W<sub>2</sub>NbCrN<sub>4</sub> (P3m1), +2% (0001) biaxial strain, out-of-plane dimension fixed by DFT (PBEsol) → N(E) within ~0.4 eV of E<sub>F</sub> 0.511 states/eV per atom, ΔE vs. the undeformed cell 19.77 meV per atom, average in-plane normal stress (+ tensile, − compressive) 15.56 GPa
Cu<sub>2</sub>NiTi<sub>3</sub>S<sub>8</sub> (R-3m) by DFT-LDA → N(E) within ~0.4 eV of E<sub>F</sub> 0.482 states/eV per atom, largest on-site spin moment 0.000 μ_B
AuCdGa<sub>4</sub> (Pmn2<sub>1</sub>) by PBE+D4 (remark: doubtful: the average over energy may be far from the value at the Fermi level itself, and can even change the other way) → N(E) within ~0.4 eV of E<sub>F</sub> 0.327 states/eV per atom
SnZnS<sub>2</sub> (P4mm), 2 GPa by PBE+D3(BJ) (remark: doubtful) → N(E) within ~0.4 eV of E<sub>F</sub> 0.201 states/eV per atom
CoPtNi<sub>2</sub>Si<sub>4</sub> (Pm), (010) biaxial strain, ε = -1% by DFT (PBE) → N(E) within ~0.4 eV of E<sub>F</sub> 0.291 states/eV per atom, ΔE vs. the undeformed cell 1.315 meV per atom, average in-plane normal stress (+ tensile, − compressive) -1.611 GPa
Au<sub>2</sub>HgIn (P-6m2), 0.5 GPa by DFT-LDA → N(E) within ~0.4 eV of E<sub>F</sub> 0.357 states/eV per atom
C<sub>5</sub>Si<sub>7</sub> (P3m1), [1-100], [0001] shear strain component = +5.4% by DFT (PBEsol) → N(E) within ~0.4 eV of E<sub>F</sub> 0.182 states/eV per atom, ΔE vs. the undeformed cell 9.724 meV per atom, shear stress σ<sub>s</sub> 4.882 GPa
Fe<sub>3</sub>CoPd<sub>4</sub>Ni<sub>4</sub> (Pmm2), (001) biaxial strain, ε = +0.8% by DFT (PBEsol) → N(E) within ~0.4 eV of E<sub>F</sub> 0.857 states/eV per atom, electron spin polarization in an energy window around E<sub>F</sub> -60.38 %, largest on-site spin moment 3.096 μ_B, ΔE vs. the undeformed cell 1.474 meV per atom, average in-plane normal stress (+ tensile, − compressive) 2.216 GPa
MgMnZnN<sub>3</sub> (Cc), spin polarisation off by DFT (r2SCAN) (remark: doubtful) → N(E) within ~0.4 eV of E<sub>F</sub> 0.579 states/eV per atom
Si7C6Ge (Cm) by DFT (r2SCAN) → N(E) within ~0.4 eV of E<sub>F</sub> 0.110 states/eV per atom
Hf<sub>2</sub>TiNbO<sub>8</sub> (P2) by DFT (PBEsol) (remark: doubtful) → N(E) within ~0.4 eV of E<sub>F</sub> 0.331 states/eV per atom, electron spin polarization in an energy window around E<sub>F</sub> 51.09 %
CrN (I4/mmm) by DFT (r2SCAN) → N(E) within ~0.4 eV of E<sub>F</sub> 0.163 states/eV per atom, largest on-site spin moment 2.514 μ_B [expt.: CrN (orthorhombic antiferromagnetic, Pnma): ordered moment = 2.36 μB (for Cr, neutron diffraction)]
La<sub>2</sub>Ta<sub>2</sub>O<sub>9</sub> (C2/m) by DFT (PBEsol) (remark: doubtful) → N(E) within ~0.4 eV of E<sub>F</sub> 0.117 states/eV per atom
Ru<sub>3</sub>NiPt<sub>2</sub>Al<sub>6</sub> (Cmmm) by DFT (r2SCAN) → N(E) within ~0.4 eV of E<sub>F</sub> 0.265 states/eV per atom
Au<sub>5</sub>Zn<sub>8</sub> (I-43m), cell parameters taken from Cu<sub>5</sub>Zn<sub>8</sub> by RPBE (remark: doubtful) → N(E) within ~0.4 eV of E<sub>F</sub> 0.152 states/eV per atom
NaY<sub>2</sub>Zn<sub>8</sub>In (Pmm2), uniaxial ε_[001] = +1.6%, ε<sub>⊥</sub> = 0 by DFT (PBE) → N(E) within ~0.4 eV of E<sub>F</sub> 0.486 states/eV per atom, ΔE vs. the undeformed cell 1.378 meV per atom, stress along the uniaxial loading direction (positive for tension) 1.549 GPa
TaNbGe<sub>4</sub> (P2) by SCAN → N(E) within ~0.4 eV of E<sub>F</sub> 0.319 states/eV per atom
AuAg<sub>2</sub>CuIn<sub>12</sub> (Pmm2) by SCAN → N(E) within ~0.4 eV of E<sub>F</sub> 0.320 states/eV per atom
CdSe (Fm-3m), Pmmn before relaxation by DFT-LDA (remark: doubtful) → N(E) within ~0.4 eV of E<sub>F</sub> 0.202 states/eV per atom
FePtNi<sub>2</sub> (Pmm2) by PW91 → N(E) within ~0.4 eV of E<sub>F</sub> 0.912 states/eV per atom, electron spin polarization in an energy window around E<sub>F</sub> -53.10 %, largest on-site spin moment 3.039 μ_B
Sr<sub>3</sub>CuFe<sub>2</sub>O<sub>6</sub> (P4/mmm), (001) biaxial strain, ε = +1.6% by vdW-DF2 → N(E) within ~0.4 eV of E<sub>F</sub> 0.400 states/eV per atom, electron spin polarization in an energy window around E<sub>F</sub> -61.94 %, largest on-site spin moment 2.931 μ_B
Sn2SiGeTe8 (Pmmm) by DFT (PBEsol) → N(E) within ~0.4 eV of E<sub>F</sub> 0.743 states/eV per atom
TaC (P6<sub>3</sub>mc), P63mc (form 1) before relaxation by DFT (PBEsol) → N(E) within ~0.4 eV of E<sub>F</sub> 0.420 states/eV per atom, energy relative to the P3m1 phase -3.76 meV per atom
Zn<sub>2</sub>Pd<sub>3</sub> (Cmcm), cell parameters taken from Ti<sub>2</sub>Pd<sub>3</sub> by DFT (r2SCAN) → N(E) within ~0.4 eV of E<sub>F</sub> 0.379 states/eV per atom